Crystal & Space group & Case & Theory & Volume [Å³ per atom] & measured \\
\hline
NiRe2O8 & P-3m1 & - & rVV10 & 15.5 & - \\
niobium metal & - & +1% biaxial strain in the (001) plane & DFT (LDA) & 17.5 & unstrained Nb (Im-3m): volume 17.98 Å³/atom (diffraction) \\
Mo$_{5}$W$_{2}$Zr & I4/mmm & - & DFT-PBEsol & 15.9 & - \\
HgScOSe & C2/m & - & DFT-PBEsol & 18.5 & - \\
Cu$_{2}$BaGeS$_{4}$ & P3$_{1}$21 & at 3 GPa & r²SCAN+D3(BJ)-ATM & 20.5 & Cu2BaGeS4 (P31) at ambient pressure: volume 21.65 Å³/atom (diffraction) \\
Cd3Zn3S2Se4 & P3m1 & -0.8% uniaxial strain along [1-100] & Stillinger-Weber (force field) & 24.1 & - \\
GaAl$_{2}$Ag$_{3}$S$_{6}$ & P31m & - & hybrid DFT (HSE06) & 18.6 & - \\
Mg2NiAu & Fm-3m & - & PET-OMat-S (machine-learned potential) & 16.0 & - \\